First-principles data

C8CrTa4WZr2 in P-1, no. 2, -1.5% biaxial strain in the (001) plane; MACE-MPA-0 (machine-learned potential); volume per atom: 11 Å^3/atom
Ag2AsBiSe4 in Imma, no. 74; GGA-PBEsol; volume per atom: 22 Å^3/atom
Cu3LuO12V4 in Im-3, no. 204; SevenNet-0 (machine-learned potential); volume per atom: 10 Å^3/atom
ordered HgSe0.75Te0.25 in R3m, no. 160, +1% biaxial strain in the (0001) plane; Stillinger-Weber (force field); volume per atom: 30 Å^3/atom
Cd3HgS4 in R3m, +1% biaxial strain in the (11-20) plane; GGA-PBEsol; volume per atom: 25 Å^3/atom
CFe2LaSi2Y in Cm, no. 8, +1.2% uniaxial strain along [010]; GGA-PBEsol; volume per atom: 16 Å^3/atom
monoclinic Te2V, -1% biaxial strain in the (010) plane; rev-vdW-DF2; volume per atom: 24 Å^3/atom
ordered Cd0.25Hg0.75S in R3m, no. 160; LAK; volume per atom: 27 Å^3/atom
Cl6CuNi in R-3, no. 148; optB88-vdW; volume per atom: 20 Å^3/atom
C7H9NO2S in P1, no. 1; PET-OMAD-S+D3(BJ) (machine-learned potential); volume per atom: 9 Å^3/atom; vs lab value: volume = 10.14 Å³/atom (295 K, diffraction)
Ba2GaNbO6 in P4/mmm, -1.6% uniaxial strain along [100]; GGA-PBEsol; volume per atom: 13 Å^3/atom
GeNb2Si2TaTi3 in Cm, no. 8; PET-OMAD-S (machine-learned potential); volume per atom: 16 Å^3/atom
As2Ta in C2/m, no. 12, -1% biaxial strain in the (001) plane; r²SCAN; volume per atom: 18 Å^3/atom
Bi3SbSeTe5 in Pm, no. 6; GFN1-xTB (tight binding); volume per atom: 29 Å^3/atom
CoGe2 in I4/mmm; vdW-DF3-opt2; volume per atom: 14 Å^3/atom
CH5NO2 in Pc, at 1 GPa; HSE06+D3; volume per atom: 8 Å^3/atom
CaHg2MgS7Zn3 in Cm, no. 8, at 0.5 GPa; r²SCAN; volume per atom: 23 Å^3/atom
Co2N in Pbcn, no. 60; HSE03; volume per atom: 9 Å^3/atom; vs lab value: Co2N (Pnnm): volume = 9.52 Å³/atom (diffraction)
F6IrLiRb in P312, no. 149; GGA-PBEsol; volume per atom: 17 Å^3/atom
AgCd2GaSe4 in Pm, no. 6; GGA-PBEsol; volume per atom: 27 Å^3/atom
W4CoAl3 in Cm; HSE06; volume per atom: 15 Å^3/atom
ordered Ga0.25In0.75P0.5Sb0.5 in Amm2, no. 38; r²SCAN; volume per atom: 29 Å^3/atom
C2SiZr in R3m, no. 160; SevenNet-0 (machine-learned potential); volume per atom: 13 Å^3/atom
BiGaTe2 in R-3m, no. 166; GAM; volume per atom: 36 Å^3/atom
ClI3Zr in P63mc, no. 186; HSE06+D3 (remark: doubtful: two programs disagree under rev-vdW-DF2); volume per atom: 49 Å^3/atom
OTi3 in P-31c, no. 163; GGA-PBEsol; volume per atom: 13 Å^3/atom; vs lab value: volume = 13.72 Å³/atom (diffraction)
Ca4Sb2S in I-42d, -0.5% biaxial strain in the (001) plane; GGA-PBEsol; volume per atom: 27 Å^3/atom
C28H14O6 in P21/c, no. 14, at 2 GPa; PET-OMAD-S+D3(BJ) (machine-learned potential); volume per atom: 9 Å^3/atom; vs lab value: C28H14O6 (P21/c) at ambient pressure: volume = 10.24 Å³/atom (diffraction)
La4O10PbSn in P2/m, no. 10, +4.5% uniaxial strain along [010]; r²SCAN+rVV10; volume per atom: 14 Å^3/atom
CdLi2SiTe4 in I-42m, no. 121; PET-OMat-S (machine-learned potential); volume per atom: 31 Å^3/atom
HgNi2Ta in P4/mmm, no. 123; GGA-PBEsol; volume per atom: 15 Å^3/atom
CuHSe in Ama2, no. 40; PET-OMAD-S (machine-learned potential); volume per atom: 14 Å^3/atom